Simulation summary

* ordered In₀.₅Al₀.₅P [R3m], under biaxial strain of +1% in the (11-20) plane: HSE06 calculated smallest direct gap 2.089 eV [lab value: In0.5Al0.5P (alloy, F-43m): smallest direct gap 2.69 eV (film, 5 K)]
* NaScRuH₆ [F-43m]: evGW0@r2SCAN calculated smallest direct gap 4.026 eV